DFT results

Ba2CoZnO2S2 [P3m1], +3.6% biaxial strain in the (0001) plane by HSEsol -> net moment 0.38 μB/atom
SrOsF6 [R-3], on the lattice of BaOsF6 by r2SCAN meta-GGA -> net moment 0.25 μB/atom
Sc6Ru4FeCo [P4/mmm], +3% uniaxial strain along [100] by PBEsol+SOC -> net moment 0.12 μB/atom
MnGeSe4 [C2/m], spins alternating (001) planes by rVV10 -> net moment 0.00 μB/atom
PuGa [R-3m] by GGA-PBEsol (remark: not the ground state) -> net moment 2.06 μB/atom
RuCoPtPd [Pmmm] by DFT-LDA -> net moment 0.50 μB/atom
MnNiSn [Cmcm] by HSE06 hybrid DFT -> net moment 1.44 μB/atom
L10 iron platinum [P4/mmm], at 8 GPa by WC -> net moment 1.58 μB/atom; vs experimental value: FePt (P4/mmm) at ambient pressure: net moment = 1.7 μB/atom
PuGa2 [P6/mmm] by PBEsol+SOC -> net moment 1.64 μB/atom
Mn3FeB3C [Pm], +1.6% biaxial strain in the (001) plane by HSE06 hybrid DFT (remark: doubtful: it relaxed to a cell whose proportions differ from the given one's by over 8%) -> net moment 1.52 μB/atom
WVS2Se2 [P-6m2] by HSEsol -> net moment 0.18 μB/atom
MnIr3O8 [R-3m], +2% uniaxial strain along [11-20], other dimensions held by rev-vdW-DF2 -> net moment 0.20 μB/atom
TiTaO4 [P2/c] by GGA-PBEsol -> net moment 0.16 μB/atom
Rb3CrTe4 [I-43m] by SOGGA -> net moment 0.12 μB/atom
CoPt6Sn [P4/mmm] by WC -> net moment 0.44 μB/atom
MnAg3 [P4/mmm], +3.6% shear strain between [110] and [001] by AM05 -> net moment 0.00 μB/atom
NaUF6 [R-3] by PBEsol+SOC -> net moment 0.10 μB/atom
LaCoAs [I41md], on the lattice of LaPtAs by DFT-LDA -> net moment 0.17 μB/atom
NpNi2Si2 [I4/mmm] by PBEsol+SOC -> net moment 0.00 μB/atom
L12 CrPt3 by GGA-PBEsol -> net moment 0.67 μB/atom; vs experimental value: saturation moment per atom = 0.545 μB (Cu3Au type, 0 K, ordered state)
Co3Pt2 [P-3m1], +0.75% biaxial strain in the (0001) plane by AM05 -> net moment 1.09 μB/atom
MnRh2Cd4 [P4/mmm] by vdW-DF2 -> net moment 0.00 μB/atom
Co4Cu5 [I4/mmm], on the lattice of Pd4Cu5 by GGA-PBEsol -> net moment 0.78 μB/atom
CePt2Zn3 [P6/mmm], -3% biaxial strain in the (0001) plane by r2SCAN meta-GGA -> net moment 0.12 μB/atom
BiCrCl6 [C2], on the lattice of BiCrBr6 by DFT-LDA -> net moment 0.38 μB/atom
trimanganese silicide (Mn3Si) [Pm-3n] by PBEsol+SOC -> net moment 0.41 μB/atom
Sc2MnAuC [P4/mmm] by r2SCAN meta-GGA (remark: not the ground state; doubtful) -> net moment 0.63 μB/atom
MnFeCo2Pd6 [P21/m] by GGA-PBEsol -> net moment 1.27 μB/atom
Fe2Pt3Co7 [C2/m] by GGA-PBEsol -> net moment 1.52 μB/atom
InMgTiCl6 [P312] by PBEsol+U+SOC -> net moment 0.11 μB/atom
CaMnAsH [P4/nmm], at 15 GPa by DFT-LDA -> net moment 0.36 μB/atom
FePdSb [P4/nmm], spins up-down-up-down by r2SCAN meta-GGA -> net moment 0.00 μB/atom